DFT results

formula	space group	system	method	remark	calculated smallest direct gap [eV]	experiment
AlCl3	C2/m	at 1 GPa	HSE06@PBE	-	6.586	-
Ti2ZrPb3O9	Pmm2, #25	+2% biaxial strain in the (001) plane	HSEsol	-	3.517	-
Sn3ZrO8	P2, #3	-	DFT-r2SCAN	-	3.195	-
Ga6P2As3Sb	Cm	-	DFT-HSE06	-	1.165	-
Al4Se3S	P3m1	-	DFT-HSE06	-	3.175	-
SnZnCl6	-	sheet	HSE06@PBE	-	4.573	-
W2MoSi6	C222	+0.8% biaxial strain in the (100) plane	r²SCANh	-	1.076	-
tetragonal TlS	I4/mcm	on the lattice of TlSe	DFT-HSE06	-	1.572	unstrained TlS (α-NaFeO2 type, R-3m): optical gap 1.0 eV (normal conditions, approximate, optical absorption)
PbSb4Te7	P-3m1	-	HSE06@PBE	doubtful: the step to a band edge, which was taken from another method's bands, may not hold here	0.162	-
Sn2GeSi3N8	Pm	+0.75% shear strain between [010] and [100]	HSE06@PBE	-	3.225	-
AlB5N6	P-62m	-3% uniaxial strain along [1-100]	HSE06@PBE	-	5.259	-
Ge3Si3N8	R-3m, #166	-2.4% uniaxial strain along [0001]	DFT-PBE	-	2.747	-
cadmium sulphide (CdS)	P63/mmc, #194	-	GW (G₀W₀@PBE)	-	1.156	CdS (P63mc): band gap 2.4 eV (295 K)
diamond cubic silicon	Fd-3m, #227	-	PBEsol0	-	4.000	smallest direct gap 3.4 eV (300 K)
Rb4PF	P-6m2, #187	-	PBE+D3(BJ)	doubtful: the gap is so narrow that the bands may be crossed or inverted	0.459	-
HfZrBa2O6	P4/mmm, #123	started as P4/mmm	vdW-DF-cx	-	3.390	-
Sn4AsF4Cl	Cm, #8	+3% biaxial strain in the (010) plane	HSE06@PBE	-	1.188	-
K2SbNbO6	P4/mmm, #123	-	GW (G₀W₀@PBE)	-	2.648	-
AlGa2N3	P3m1, #156	-	GLLB-SC	-	3.865	AlGa2N3 (alloy, P63mc): band gap 4.09 eV (film, photoluminescence peak)
ScYB2N4	Cm, #8	-	DFT-r2SCAN	-	0.992	-
GaInAs2	P3m1, #156	-	DFT-HSE06	-	0.415	Ga0.5In0.5As (alloy, F-43m): band gap 0.72 eV (polycrystal, 300 K, direct, n = 5e16 to 2.5e18 cm-3, photoconductivity)
hafnium silicate (HfSiO4)	F-43m, #216	-	GW (G₀W₀@PBE)	-	7.095	-
brookite TiO2	Pbca	-	GFN1-xTB (tight binding)	-	2.123	band gap 3.2 eV (brookite, direct)
W4S3Se4Te	Cm, #8	-1.6% uniaxial strain along [010]	rev-vdW-DF2	-	1.152	-